- RbReCl₆ in R3̄, on the lattice of CsReCl6: rev-vdW-DF2 magnetic moment 0.25 μB/atom
- PbRuTeO₆ in P312, at 5 GPa: LAK magnetic moment 0.22 μB/atom
- L12 CrPt₃, -0.75% biaxial strain in the (001) plane: r2SCAN meta-GGA magnetic moment 0.75 μB/atom [measured: unstrained Cr0.25Pt0.75 (Pm-3m): saturation moment per atom = 0.63 μB (spontaneous magnetization)]
- Ag₂MnSnSe₄ in I4̄2m: DFT (PBEsol) magnetic moment 0.60 μB/atom
- Fe₇Ga in I4/mmm, +3% biaxial strain in the (110) plane, other dimensions held: r2SCAN meta-GGA magnetic moment 2.31 μB/atom
- Ta₃Cr in Pm3̄n: PBEsol+SOC magnetic moment 0.34 μB/atom
- Fe₆Co₄NiPt in C2/m: DFT-LDA magnetic moment 1.92 μB/atom
- Sr2MnWO6 in I4/m: EV93 (remark: not the ground state) magnetic moment 0.50 μB/atom
- L21 MnCo₂Sn, -3% uniaxial strain along [110]: DFT-LDA magnetic moment 1.25 μB/atom [measured: unstrained MnCo2Sn (Fm-3m): saturation moment per atom = 1.24 μB (low temperature compared to Tc, SQUID magnetometry)]
- Co₂GaGe in Fm3̄m: r2SCAN meta-GGA magnetic moment 0.36 μB/atom
- L12 MnNi₃, +2% uniaxial strain along [110], other dimensions held: DFT (PBEsol) magnetic moment 1.16 μB/atom [measured: unstrained MnNi3 (Cu3Au type, Pm-3m): saturation moment per atom = 1.1 μB (0 K, ordered)]
- CrCu₅ in Cmmm, on the lattice of CrRh5: r2SCAN meta-GGA magnetic moment 0.71 μB/atom